When a (130)-oriented orthorhombic La2Pt4Cu3 surface [No. 64] is calculated with r2SCAN, the work function Φ is 3.57 eV.
We ran r2SCAN+U on a (010)-oriented monoclinic NiV2O6 surface [No. 14] and found that its E_surf is 0.75 J/m2.
We ran r2SCAN, from the Fermi surface on Ca2LaGa4 [Immm] and found that its average unscreened plasma frequency is 2.84 eV.
When cubic La3HfPd12 [No. 229] (spin-orbit: if heavy) is calculated with the Boltzmann equation for a metal (on r2SCAN's electron-phonon coupling, with PBEsol's spin-orbit correction), the resistivity due to electron-phonon scattering at 300 K is 11.20 μΩ cm, the phonon-limited resistivity at 300 K along the most conductive direction (r2SCAN, with any spin-orbit correction) is 11.20 μΩ cm, the maximum-to-minimum directional resistivity ratio from r2SCAN with any spin-orbit coupling correction is 1.00, the electron MFP at 300 K (r²SCAN, incl. SOC correction if any) is 25.6 nm, the r2SCAN Drude scattering time τ of electrons at 300 K, including any SOC correction is 35.3 fs and the r2SCAN square-wire resistivity ρ (w = 8 nm, T = 300 K, any SOC correction included) is 25.8 μΩ cm.
We ran r2SCAN on a (151)-oriented orthorhombic Ni5Si surface [No. 65] and found that its E_surf is 2.30 J/m2.
We ran an optimally tuned hybrid with spin-orbit coupling on Tl4As2S5 [Cm] and found that its theoretical bandgap energy is 1.43 eV.
When Sm6Ge3Se14 [P3] is calculated with r2SCAN+rVV10, the formation energy is -1.55 eV/atom.
Measurements on Sr3SiO (Pnma) find a band gap of 0.84 eV (powder, diffuse reflectance). When orthorhombic inverse perovskite Sr3SiO is calculated with HSE06, the theoretical min. direct gap is 0.70 eV.